chalcopyrite ZnGeP2 (#122), on the r2SCAN structure
functional: G₀W₀@r²SCAN
theoretical E_g: 1.99 eV
expt.: band gap = 2.0 eV (single crystal, absorption edge and electroreflectance)

gamma'-MoC (#194)
functional: SCAN
stiffness matrix element C33: 499 GPa
stiffness matrix element C44: 154 GPa
stiffness matrix element C66: 188 GPa

C14 Laves phase TiCr2
functional: r2SCAN
stiffness matrix element C33: 308 GPa
stiffness matrix element C44: 58.1 GPa
stiffness matrix element C66: 92.1 GPa

BN (#216)
functional: PET-MAD, Reuss's bound at 300 K, on a structure that the potential relaxed and DFT didn't
bulk modulus B: 349 GPa
expt.: bulk modulus = 369 GPa (cubic)

δ-AuSn (#194)
functional: r²SCAN+D4
V/N: 22.7 Å^3/atom
expt.: volume = 22.35 Å³/atom (diffraction)

cubic Sc2O3 (Ia-3)
functional: PBE0
polycrystalline shear modulus G: 89.4 GPa
aggregate Young's modulus: 231 GPa
isotropic transverse contraction ratio: 0.291
stiffness matrix element C11: 293 GPa
stiffness matrix element C12: 129 GPa
stiffness matrix element C13: 129 GPa
expt.: shear modulus = 90 GPa (cubic, 293 K), Young's modulus = 220 GPa (cubic, 293 K), Poisson's ratio = 0.288 (polycrystal, 99.8% dense, ultrasonic pulse-echo)

B2 CoAl (#221)
functional: LDA
site-resolved spin magnetic moment of Co: 0.00 μ_B

zinc-blende GaAs (F-43m), on the r2SCAN structure
functional: LC-ωPBE
theoretical minimum direct band gap: 5.59 eV
expt.: band gap = 1.43 eV (sphalerite, at Γ)

BiPS4 (#73)
functional: r2SCAN
length of lattice vector a: 11.214 angstrom
unit-cell edge length b: 10.675 angstrom
c-axis length: 19.827 angstrom
expt.: a = 10.601, b = 11.112, c = 19.661 Å (diffraction, on the paper's own axes)

ErCl3 (#12)
functional: vdW-DF2
V/N: 31.3 Å^3/atom

chromite (FeCr2O4)
functional: HSE06+D3
remark: D3 may have made this false
theoretical E_g: 3.01 eV
expt.: FeCr2O4 (Fddd): band gap = 2.5 eV (single crystal, 10 K, optical conductivity onset from reflectivity)

LaNi (#63)
functional: PBEsol
V/N: 21.7 Å^3/atom

SrB6 (#221)
functional: PBEsol
length of lattice vector a: 4.172 angstrom
expt.: a = 4.199 Å (cubic)

LaCuOS (P4/nmm)
functional: r²SCAN+rVV10
V/N: 16.6 Å^3/atom
expt.: volume = 17.00 Å³/atom (diffraction)

zinc-blende HgSe
functional: r²SCANh
remark: without LO-TO splitting
highest optical phonon frequency at Γ: 117 cm^-1
expt.: highest zone-centre phonon = 133 cm⁻¹ (90 K, Raman scattering)

Ag2WO4 (#34)
functional: vdW-DF-cx
heat of formation: -1.28 eV per atom
expt.: Ag2WO4 (phase not stated): formation enthalpy = -221.2 kcal/mol (298 K)